Simulation summary

With PBE, we obtain for tetragonal ordered Zr0.5Ti0.5S2 [P-4m2] a calculated smallest direct gap of 0.302 eV.
With PET-OMAD-S (machine-learned potential), we obtain for tetragonal Cd4MgSe2Te3 [I-4m2] (under uniaxial strain of +1.5% in the [110] direction) a volume of 31 Å³/atom.
With rigid-ion Morse (force field), we obtain for orthorhombic tridymite (SiO2) [C2221] (under uniaxial strain of -3% in the [010] direction) (remark: doubtful: it relaxed to a cell whose proportions differ from the given one's by over 8%) a volume of 15 Å³/atom. As measured, unstrained SiO2 (C2221) has a volume of 15.08 Å³/atom (diffraction).
Calculations on cubic Fe22WB6 [F-43m] with PBE yield a lattice constant a of 10.59 Å.
With GW (G0W0 from PBE), we obtain for wurtzite GaP [P63mc] (under uniaxial strain of +1% in the [11-20] direction) a calculated band gap of 2.0 eV. In experiments on GaP (P63mc), the band gap is 2.19 eV (nanostructure, film, 10 K, photoluminescence excitation).
Calculations on tetragonal ordered W0.5Mo0.5O3 [P4/n] with TPSS yield a hole mass (harmonic mean over directions) of 2.620 m_e.
Calculations on orthorhombic TaPb2ScO6 [Amm2] with SevenNet-l3i5 (machine-learned potential) (remark: without LO-TO splitting) yield a highest zone-center phonon of 709 cm-1. As measured, TaPb2ScO6 (Fm-3m) has a highest zone-centre phonon of 823 cm⁻¹ (single crystal, Raman scattering).
Calculations on rhombohedral Re2VSr4O12 [R-3] with PBE+U yield a largest spin moment on one atom of 1.720 μB.